Simulation summary

formula & symmetry & system & theory & remark & average volume per atom [A^3/atom] & experimental value \\
\hline
zinc-blende CdS & - & +1.5% uniaxial deformation along [001] & PW91 & - & 26.1 & unstrained CdS (F-43m): volume 24.81 Å³/atom (diffraction) \\
Hf2V2Si3Ge & Pm & - & DFT (PBE) & - & 15.7 & - \\
MgZn4O5 & I-4m2 & (100) plane strained biaxially by -1.5% & rigid-ion Morse (force field) & - & 11.6 & - \\
C54 TiSi2 & Fddd & - & DFT (PBE) & - & 14.2 & volume 14.14 Å³/atom (diffraction) \\
SiGe & Imm2 & - & AM05 & - & 21.7 & - \\
BaMnPAs & I4/mmm & (110) plane strained biaxially by +1.6% & PET-OMat-S (machine-learned potential) & - & 22.6 & - \\
SrHfZn2 & P4/mmm & +2% uniaxial deformation along [001] & SevenNet-0 (machine-learned potential) & - & 23.3 & - \\
SnSiO4 & I-4 & (110) plane strained biaxially by +0.5% & PET-OMAD-S (machine-learned potential) & - & 17.9 & - \\
AlVC2 & P3m1 & (0001) plane strained biaxially by -1% & DFT (PBEsol) & - & 10.3 & - \\
CsCl-type ScAg & - & - & DFT (PBE) & - & 20.2 & volume 19.86 Å³/atom (diffraction) \\
Sr2CaHf3O9 & P4/mmm & pressurized to 4.5 GPa & CHGNet 0.3.0 (machine-learned potential) & - & 13.7 & - \\
WMoN3F3 & Cm & (100) plane strained biaxially by -1.2% & DFT (PBEsol) & - & 15.0 & - \\
GaN & - & +1% uniaxial deformation along [1-100] & GFN1-xTB (tight binding) & - & 13.0 & unstrained GaN (P63mc): volume 11.52 Å³/atom (diffraction) \\
KNa5NiO4 & Cc & - & PBE+U & - & 14.5 & - \\
LaTaO4 & P-4m2 & - & SevenNet-0 (machine-learned potential) & - & 12.5 & LaTaO4 (Cmc21): volume 13.61 Å³/atom (diffraction) \\
C40 VSi2 & P6222 & +1% biaxial strain in the (0001) plane & PET-OMAD-S (machine-learned potential) & - & 12.6 & unstrained VSi2 (P6422): volume 12.82 Å³/atom (diffraction) \\
LiGaS2 & P-3m1 & -1.5% biaxial strain in the (0001) plane & DFT (PBE) & - & 16.4 & unstrained LiGaS2 (Pna21): volume 20.01 Å³/atom (diffraction) \\
MnFe2Ni9 & P4/mmm & - & DFT (PBE) & - & 11.2 & - \\
MnFePtNi & P4mm & (100) plane strained biaxially by -1.5% & DFT-LDA & - & 11.6 & - \\
La2PdAuSi4 & Amm2 & - & DFT (PBEsol) & - & 19.7 & - \\
Cd5HgSe6 & P-3m1 & pressurized to 0.5 GPa & MACE-MPA-0 (machine-learned potential) & - & 23.7 & - \\
Ga3NSb2 & I-4m2 & - & MACE-MPA-0 (machine-learned potential) & doubtful: it relaxed to a cell whose proportions differ from the given one's by over 8% & 22.2 & - \\
In3AlO6 & R3 & (0001) plane strained biaxially by -1.2% & MACE-MPA-0 (machine-learned potential) & - & 11.7 & - \\
W & - & - & DFT-LDA & - & 15.4 & volume 15.85 Å³/atom (298 K, diffraction) \\